{"formula": "GaAlO3", "sg": "R32, rhombohedral", "xc": "PBE+D3(BJ)", "theoretical largest gap near E_F [eV]": 3.756, "theoretical E_gap (HOMO-LUMO) [eV]": 3.756, "experiment": "GaAlO3 (alloy, R-3c): band gap 6.45 eV (film, XPS energy-loss onset)"}
{"formula": "LaYGeI2", "sg": "R3m, rhombohedral", "case": "freestanding sheet, 2 layers", "xc": "HSE06", "remark": "doubtful: the run may have ended in a false, metastable or unconverged electronic or spin state", "E_vac − E_CBM [eV]": 4.87}
{"formula": "Mg2CaCl6", "sg": "C2/m, monoclinic", "case": "freestanding sheet, 2 layers", "xc": "GLLB-SC", "theoretical lowest direct band-gap energy E_dir [eV]": 9.322}
{"formula": "CdHg2Te3", "sg": "Imm2, orthorhombic", "case": "(010) slab, 13.8 Å film", "xc": "PBEsol", "E_vac − E_CBM [eV]": 4.42}